r2SCAN meta-GGA run on Ti2Mo2C3P (space group P63/mmc) finished: calculated band gap E_g = 0.00 eV
DFT (PBE) run on Na2CrO4 (disodium chromate) (space group Fd-3m) finished: ΔH_f = -1.92 eV atom⁻¹ [expt.: Na2CrO4 (Cmcm): formation enthalpy -1333 kJ/mol (298.15 K, quoted from Nelson)]
r2SCAN meta-GGA run on CaSc2HfO6 (space group R3) finished: atomic volume = 12.4 A^3/atom
r2SCAN meta-GGA run on YCoSi (space group P4/nmm) finished: max. atomic moment = 0.09 μB, absolute DOS spin polarization at E_F = 22 %
HSE06 hybrid DFT run on CrV4O6 (space group P1) finished: calculated smallest direct band-gap energy E_g,dir = 1.55 eV, crystal density = 5.30 g cm⁻³
HSE06 hybrid DFT run on Cs2Au4SbP (space group I-4m2) finished: ΔH_f = -0.41 eV atom⁻¹
r²SCAN+rVV10 run on K2NaBi (space group P63/mmc) finished: crystal density = 3.33 g cm⁻³, atomisation energy per atom = 1.91 eV atom⁻¹
r²SCAN+rVV10 run on KF (potassium fluoride) (space group Fm-3m) finished: crystal density = 2.62 g cm⁻³, formation energy ΔE_cp relative to the most competing phases = -562 meV atom⁻¹, atomisation energy per atom = 3.87 eV atom⁻¹ [expt.: density 2.48 g/cm³ (NaCl type, 293 K), cohesive energy 735 kJ/mol (atomization energy of the solid, per formula unit)]
r²SCAN+rVV10 run on AgBiP2S6 (space group P-31c) finished: crystal density = 4.13 g cm⁻³, formation energy ΔE_cp relative to the most competing phases = 7 meV atom⁻¹, atomisation energy per atom = 3.47 eV atom⁻¹
r2SCAN meta-GGA run on Cu3Cl4 (space group P21/c) finished: crystal density = 3.69 g cm⁻³, atomisation energy per atom = 3.07 eV atom⁻¹, electronic density of states at the Fermi level N(E_F) = 0.144 per eV per atom
HSE06 hybrid DFT run on ScAlAs2 (space group I-42d) finished: calculated smallest direct band-gap energy E_g,dir = 2.20 eV, crystal density = 3.59 g cm⁻³, formation energy ΔE_cp relative to the most competing phases = 314 meV atom⁻¹
r²SCAN+rVV10 run on AgBiSe2 (silver bismuth selenide) (space group P21/m) finished: net spin moment = 0.00 μ_B/atom
r²SCAN+rVV10 run on RbLiSb2O6 (space group P-31m) finished: incompressibility = 59 GPa
r²SCAN+rVV10 run on Tl2HgBr4 (space group Pbam) finished: crystal density = 6.70 g cm⁻³, atomisation energy per atom = 2.39 eV atom⁻¹
r2SCAN meta-GGA run on GdCuAu (space group Imm2) finished: ΔH_f = -0.56 eV atom⁻¹
DFT (PBE) run on CeTa2O6 (space group Pmma) finished: crystal density = 7.88 g cm⁻³, formation energy ΔE_cp relative to the most competing phases = 22 meV atom⁻¹, atomisation energy per atom = 7.35 eV atom⁻¹, electronic density of states at the Fermi level N(E_F) = 0.81 per eV per atom
r2SCAN meta-GGA run on Li2FeH6 (space group Imm2) finished: net spin moment = 0.00 μ_B/atom
PBE0 run on Na3Mg2SbO6 (space group C2/m) finished: DFT-PBE0 energy gap E_g = 5.88 eV
r²SCAN+rVV10 run on Tl5ScO4 (space group P21/m) finished: ΔH_f = -1.46 eV atom⁻¹
r2SCAN meta-GGA run on Cs3LiSi5 (space group Imm2), no spin finished: ΔH_f = -0.07 eV atom⁻¹
HSE06 hybrid DFT run on Y2TeSeS (space group R3m) finished: calculated band gap E_g = 1.39 eV
r²SCAN+rVV10 run on GdFe(NH2)6 (space group R-3) finished: atomic volume = 8.0 A^3/atom
r2SCAN meta-GGA run on Mo2MnB3 (space group Cmcm) finished: max. atomic moment = 2.66 μB, magnetisation μ_0M = 0.49 T, absolute DOS spin polarization at E_F = 14 %, energetic preference for ferromagnetism over the lowest-lying alternative ordering = 6 meV per magnetic atom
HSE06 hybrid DFT run on CrPS4 (chromium thiophosphate) (space group C2/m) finished: calculated band gap E_g = 2.21 eV [expt.: optical gap 1.4 eV (optical absorption edge)]